First-principles data

crystal; space group; system; experiment; functional; remark; ω_max(Γ) [1/cm]
TiSb2Rh9; P-3m1; on the lattice of TiV2Rh9; -; GGA-PBEsol; without LO-TO splitting; 296
cubic InVO4 (indium vanadate); F-43m, #216; -; InVO4 (Cmcm): highest zone-centre phonon 918 cm⁻¹ (Raman); HSE06; without LO-TO splitting; 1030
trigonal GaAlN2; P3m1, #156; at 6 GPa; -; GGA-PBEsol; without LO-TO splitting; 726
tetragonal AlInN2; P-4m2, #115; +3% axial strain along [100] at fixed cross-section; -; r2SCAN+D3(BJ); without LO-TO splitting; 628